First-principles data

crystal & symmetry & system & method & remark & result & experimental value \\
\hline
Na$_2$HgO$_2$ & I4/mmm & - & PBEsol & - & calculated min. direct gap 1.836 eV & - \\
TlInS$_2$-II & - & - & PET-OMAD-S (machine-learned potential) & - & average volume per atom 23.4 Å3/atom & volume 23.39 Å³/atom (diffraction) \\
Sc3AlN4 & R-3m & - & PBEsol & without LO-TO splitting & maximum zone-center phonon frequency (no LO-TO splitting) 695 1/cm & - \\
half-Heusler LiZnAs & F-43m & - & LDA & - & formation energy from the elements -0.52 eV atom⁻¹ & - \\
CaZn$_2$As$_2$ & P-3m1 & - & PBEsol & without LO-TO splitting & maximum zone-center phonon frequency (no LO-TO splitting) 215 1/cm & - \\
RbYTe$_2$ & R-3m & - & PBE0@PBE & - & calculated min. direct gap 3.660 eV & - \\
In$_5$Sn & R32 & - & PBEsol & - & average volume per atom 25.8 Å3/atom & - \\
Na3As-type Na$_3$P & - & -2% biaxial strain in the (0001) plane & r²SCAN & - & ΔE vs. the undeformed cell 4.706 meV/atom; mean biaxial stress (tension positive) -1.668 GPa & - \\